DFT results

Formula & Symmetry & Case & measured & Functional & Remark & Calculated bandgap energy [eV] \\
\hline
Ta$_{3}$YO$_{9}$ & P2$_{1}$/m & - & - & hybrid DFT (HSE06) & - & 4.93 \\
monoclinic ScBiO$_{3}$ & - & - & - & hybrid DFT (HSE06) & - & 3.87 \\
Ba4Pt3O9 & P1 & - & - & hybrid DFT (HSE06) & - & 3.48 \\
Ga$_{3}$SiCN$_{3}$ & Pmn2$_{1}$ & - & - & hybrid DFT (HSE06) & - & 3.49 \\
HfLi$_{2}$Cs$_{2}$Se$_{4}$ & C222 & - & - & G0W0 with spin-orbit coupling & - & 4.37 \\
Rh2O3(II)-type Ga$_{2}$O$_{3}$ & - & start: r²SCAN & Ga2O3 (monoclinic, C2/m): band gap = 4.9 eV & GW (G0W0 from r²SCAN) & - & 4.96 \\
ordered Cd$_{0.5}$Zn$_{0.5}$Ga$_{2}$S$_{4}$ & P$\bar{4}$ & - & - & hybrid DFT (HSE06) & - & 3.45 \\
HgAg$_{2}$SiTe$_{2}$Se$_{2}$ & C2 & - & - & G0W0 with spin-orbit coupling & - & 0.96 \\
Cu2CdGeSe3S & Cm & - & - & hybrid DFT (HSE06) & - & 1.02 \\
rhombohedral In$_{2}$O$_{3}$ & - & - & optical gap = 3.7 eV (corundum (α)) & hybrid DFT (HSE06) & - & 2.74 \\
CeBr2 & P63/mmc & - & - & hybrid DFT (HSE06) & - & 1.10 \\
Cu2ZnGeTeSe3 & P1 & - & - & hybrid DFT (HSE06) & - & 0.97 \\
fluorite CdF$_{2}$ & Fm$\bar{3}$m & - & band gap = 7.8 eV (an indirect gap, at an unstated temperature) & DFT (r2SCAN) & - & 3.79 \\
CsTbSe4 & P4/nbm & - & - & DFT (r2SCAN) & 4f levels left out & 0.79 \\
In2SnSe4 & Fddd & - & - & hybrid DFT (HSE06) & - & 1.79 \\
Heusler Ni2MnGe & Fm-3m & - & - & DFT (r2SCAN) & - & 0.00 \\
Ga$_{8}$In$_{7}$MoSb$_{16}$ & I$\bar{4}$2m & - & - & hybrid DFT (HSE06) & - & 0.36 \\
Nb$_{2}$Cd$_{2}$O$_{7}$ & Fd$\bar{3}$m & - & - & hybrid DFT (HSE06) & - & 3.61 \\
Fe$_{2}$Ba$_{3}$O$_{6}$ & P2$_{1}$/c & - & - & hybrid DFT (HSE06) & - & 3.52 \\
OsSi$_{2}$ & Cmce & - & band gap = 1.4 eV (β-FeSi2 type, orthorhombic, 300 K, indirect) & hybrid DFT (HSE06) & - & 1.48 \\
Gd$_{10}$S$_{19}$ & P4$_{2}$/n & - & - & hybrid DFT (HSE06) & - & 1.24 \\
NbTi$_{2}$O$_{6}$ & Cmmm & - & - & DFT (r2SCAN) & - & 0.00 \\
Al3GeCN3 & Pm & - & - & hybrid DFT (HSE06) & - & 4.17 \\
Hf3Ni3Sb4 & I-43d & - & - & HSE06+D3 & - & 0.79 \\
ordered Cs$_{0.75}$Na$_{0.25}$O$_{2}$ & I$\bar{4}$2m & - & - & r²SCAN+rVV10 & - & 0.74 \\
Dy4RuTe & Pnma & - & - & hybrid DFT (HSE06) & 4f levels left out & 0.00 \\
NbSbO$_{4}$ & P$\bar{1}$ & - & NbSbO4 (Pna21): band gap = 3.12 eV (powder) & an optimally tuned hybrid with spin-orbit coupling & - & 3.81 \\
AlKF$_{4}$ & P2$_{1}$/m & - & - & hybrid DFT (HSE06) & - & 9.54 \\
Be$_{3}$Tc & P4/mmm & - & - & DFT (r2SCAN) & - & 0.00 \\
Ta$_{8}$Zn$_{7}$CaO$_{28}$ & C2 & - & - & r²SCANh & - & 4.92 \\
BaAg2GeS4 & I-42m & - & band gap = 2.02 eV (tetragonal) & DD-r²SCANH with spin-orbit coupling & - & 2.09 \\
pyrochlore Ru$_{2}$Gd$_{2}$O$_{7}$ & - & - & - & DFT (r2SCAN) & - & 0.13 \\